Within hybrid DFT (HSE06), Cs2VO3F (space group Cm) is found to have a calculated electronic band gap of 5.3 eV.

rubidium actinium oxide (RbAcO2) (space group No. 166) was studied in hybrid DFT (HSE06), where its calculated electronic band gap equals 4.2 eV.

the Li-Au-Al compound Li6Au7Al16 (space group No. 225) was studied in DFT-PBEsol, where its calculated electronic band gap equals 0.0 eV.

Experiment gives WO2Cl2 (Cc) a band gap of 2.8 eV (UV-vis diffuse reflectance). WO2Cl2 (space group Fmm2) was studied in hybrid DFT (HSE06), where its calculated electronic band gap equals 3.5 eV.

sodium cobalt aluminum oxide (Na5Co2Al3O10) (space group No. 12) was studied in r2SCAN+rVV10, where its calculated electronic band gap equals 2.4 eV.

Within hybrid DFT (HSE06), bismuth protactinium oxide (BiPaO4) (space group No. 52) is found to have a calculated electronic band gap of 4.9 eV.

Within hybrid DFT (HSE06), palladium tin selenide (PdSnSe) (space group No. 29) is found to have a calculated electronic band gap of 0.0 eV.

Within DFT (r2SCAN), Na2Nb2(P2O7)3 (space group P63/m) is found to have a calculated electronic band gap of 3.3 eV.

Within hybrid DFT (HSE06), OsTeS (space group No. 198) is found to have a calculated electronic band gap of 0.9 eV.

rubidium barium scandium hydride (RbBaScH6) (space group No. 174) was studied in DD-r2SCANH with spin-orbit coupling, where its calculated electronic band gap equals 4.2 eV.

Within hybrid DFT (HSE06), AuCs2OH (space group No. 11) is found to have a calculated electronic band gap of 3.1 eV.

Within DFT-PBEsol, silver tin phosphide (AgSn3P4) (space group No. 221) is found to have a calculated electronic band gap of 0.0 eV.

Within DD-r2SCANH with spin-orbit coupling, Zn3PoBr4 (space group No. 1) is found to have a calculated electronic band gap of 3.6 eV.

CdOHF (space group No. 31) was studied in DD-r2SCANH with spin-orbit coupling, where its calculated electronic band gap equals 5.6 eV.

Within hybrid DFT (HSE06), NbPSe (space group Immm) is found to have a calculated electronic band gap of 0.0 eV.

Within r2SCAN+D4, Ti4O2N3F3 (space group No. 1) is found to have a calculated electronic band gap of 2.0 eV.

Within DFT (r2SCAN), Zr3TiO8 (space group I-42m) is found to have a calculated electronic band gap of 3.9 eV.

CuAgBaGeSe4 (space group No. 82) was studied in DFT (r2SCAN), where its calculated electronic band gap equals 0.6 eV.

Within DFT (LDA), zinc carbide (ZnC2) (space group No. 187) is found to have a calculated electronic band gap of 0.0 eV.

Within hybrid DFT (HSE06), Cs2InF5 (space group P4/mmm) is found to have a calculated electronic band gap of 7.1 eV.

Ca2NbN3 (space group P-1) was studied in evGW0, where its calculated electronic band gap equals 2.1 eV.

cesium mercury chloride (CsHgCl) (space group No. 129) was studied in hybrid DFT (HSE06), where its calculated electronic band gap equals 1.2 eV.

calcium lead titanium oxide (CaPbTi2O6) (space group No. 38) was studied in hybrid DFT (HSE06), where its calculated electronic band gap equals 3.7 eV.

Measurements on RbIO3 (R3m) find an optical gap of 4.0 eV (at an unstated temperature). RbIO3 (space group No. 36) was studied in hybrid DFT (HSE06), where its calculated electronic band gap equals 3.8 eV.

Within DFT (r2SCAN), IrBO3 (space group No. 167) is found to have a calculated electronic band gap of 2.1 eV.

Experiment gives InLiS2 (orthorhombic wurtzite-type (beta-NaFeO2 type), Pna21) a band gap of 3.72 eV (single crystal, 80 K, optical absorption edge). Within G0W0 with spin-orbit coupling, chalcopyrite InLiS2 is found to have a calculated electronic band gap of 3.8 eV.

Li2BeSi2 (space group I41/amd) was studied in DFT (r2SCAN), where its calculated electronic band gap equals 0.0 eV.

Within hybrid DFT (HSE06), lithium zinc fluoride (LiZnF3) (space group No. 161) is found to have a calculated electronic band gap of 7.0 eV.

Within hybrid DFT (HSE06), KGe5As5P2 (space group No. 26) is found to have a calculated electronic band gap of 1.9 eV.

Within hybrid DFT (HSE06), Al7ScMg5Si5N18 (space group No. 1) is found to have a calculated electronic band gap of 5.0 eV.

YP2O6F (space group I-42d) was studied in hybrid DFT (HSE06), where its calculated electronic band gap equals 7.8 eV.

Within hybrid DFT (HSE06), the Li-Nb-Rh-In compound LiNbRhIn (space group No. 216) is found to have a calculated electronic band gap of 1.1 eV.